Calculated properties

Q: What does PBEsol give for CsO (Immm)?
A: The calculated smallest direct gap is 1.778 eV.

Q: What does HSE06@PBE give for nitratine (NaNO₃) (R-3c, No. 167) (applied [0001]–[11-20] shear of +0.75%)?
A: The calculated smallest direct gap is 5.501 eV.

Task: estimate the PBE result for HfZr₄O₁₀ (hafnium zirconium oxide) (I4/m, No. 87) (+1% (100) biaxial strain).
Answer: calculated smallest direct gap 3.510 eV

Task: estimate the HSE06@PBE result for Mg2CdZnS4 (Pm) (+2.25% biaxial strain in the (010) plane, other dimensions held).
Answer: calculated smallest direct gap 2.926 eV

Q: What does HSE06 give for Cs₃Cl₂Br (Immm, No. 71)?
A: The calculated smallest direct gap is 5.806 eV.

Task: estimate the RPBE result for anatase (TiO₂).
Answer: calculated smallest direct gap 2.412 eV
In the lab, TiO2 (I41/amd) shows a smallest direct gap of 3.98 eV (anatase, experiment quoted from earlier work).

Q: What does PBE+D2 give for InGaS2 (R3m)?
A: The calculated smallest direct gap is 0.937 eV.

Q: What does HSE06 give for antifluorite Mg₂Pb (remark: doubtful: the gap is so narrow that the bands may be crossed or inverted)?
A: The calculated smallest direct gap is 0.625 eV.

Task: estimate the PBEsol+D3(BJ) result for MgZnO₂ (magnesium zinc oxide) (R3m, No. 160) (+2.4% (0001) biaxial strain).
Answer: calculated smallest direct gap 1.592 eV
Experiment gives MgZnO2 (alloy, P63mc) a band gap of 4.5 eV (film).

Q: What does PBE0 give for rutile GeO2 (P42/mnm)?
A: The calculated smallest direct gap is 4.335 eV.
In the lab, it shows a band gap of 4.6 eV (rutile).

Task: estimate the PBE result for Sn₂Si₃C₅ (Cm, No. 8).
Answer: calculated smallest direct gap 1.673 eV

Task: estimate the r2SCAN0 result for YLuZr₂O₇ (yttrium lutetium zirconium oxide) (Imma, No. 74).
Answer: calculated smallest direct gap 5.220 eV

Task: estimate the HSE06@PBE result for GeSiO₄ (P2₁, No. 4) ((001) plane strained biaxially by +1.6%, remaining dimensions unchanged).
Answer: calculated smallest direct gap 6.073 eV

Q: What does HSE06@PBE give for Pb₂Nb₂O₇ (lead niobium oxide) (Fd-3m, No. 227)?
A: The calculated smallest direct gap is 2.636 eV.

Task: estimate the revPBE+D3(BJ) result for zinc blende ZnTe.
Answer: calculated smallest direct gap 1.510 eV
When it is measured, the band gap is 2.26 eV (298 K).

Q: What does HSE06@PBE give for LiO (P-62m)?
A: The calculated smallest direct gap is 5.210 eV.
In experiments on LiO (P63/mmc), the optical gap is 3.0 eV (powder, 295 K, UV/Vis diffuse reflectance).

Q: What does PBEsol give for La2GeSiO7 (Cm)?
A: The calculated smallest direct gap is 4.338 eV.

Q: What does r2SCANh give for intermetallic FeGa₃ (P4₂/mnm, No. 136) (in the unit cell of OsGa₃)?
A: The calculated smallest direct gap is 1.382 eV.

Task: estimate the LDA result for SiO₂ (I4₁/amd, No. 141).
Answer: calculated smallest direct gap 6.692 eV
Experimentally, SiO2 (P42/mnm) has an optical gap of 8.75 eV (single crystal, 290 K, optical absorption threshold).

Q: What does PBE0 give for β-InSe?
A: The calculated smallest direct gap is 1.691 eV.
When it is measured, the band gap is 1.27 eV (300 K, optical absorption).

Task: estimate the B3LYP result for In3P2As (P3m1).
Answer: calculated smallest direct gap 0.933 eV

Task: estimate the B3PW91 result for Al₃SbAs₂ (P3m1, No. 156) (-3% (0001) biaxial strain).
Answer: calculated smallest direct gap 1.789 eV

Task: estimate the LDA result for K2NiF4-type Ba₂SnO₄ (+3% (001) biaxial strain).
Answer: calculated smallest direct gap 2.774 eV

Q: What does LDA give for MgZn₇O₈ (magnesium zinc oxide) (R3m, No. 160) (-1% (10-10) biaxial strain)?
A: The calculated smallest direct gap is 0.665 eV.

Task: estimate the r2SCAN result for Sb4AlP5 (R3m).
Answer: calculated smallest direct gap 0.745 eV

Q: What does WC give for a 2D slab of SnS (tin sulfide)?
A: The calculated smallest direct gap is 1.284 eV.

Task: estimate the HSE06 result for SiSn (F-43m).
Answer: calculated smallest direct gap 1.304 eV

Task: estimate the MS2 result for LiBiS₂ (lithium bismuth sulfide) (R-3m, No. 166).
Answer: calculated smallest direct gap 1.585 eV

Q: What does PBE0 give for ScGe₂SbS₅ (P3m1, No. 156)?
A: The calculated smallest direct gap is 1.744 eV.

Task: estimate the HSE06 result for zinc blende CdS (at 1 GPa).
Answer: calculated smallest direct gap 2.231 eV
Measurements on CdS (sphalerite, F-43m) at ambient pressure find a band gap of 2.42 eV (298 K).

Q: What does PBE give for InAlO₃ (indium aluminum oxide) (P6₃/mmc, No. 194)?
A: The calculated smallest direct gap is 2.866 eV.

Task: estimate the PBEsol result for Ta3VO10 (Pm).
Answer: calculated smallest direct gap 1.561 eV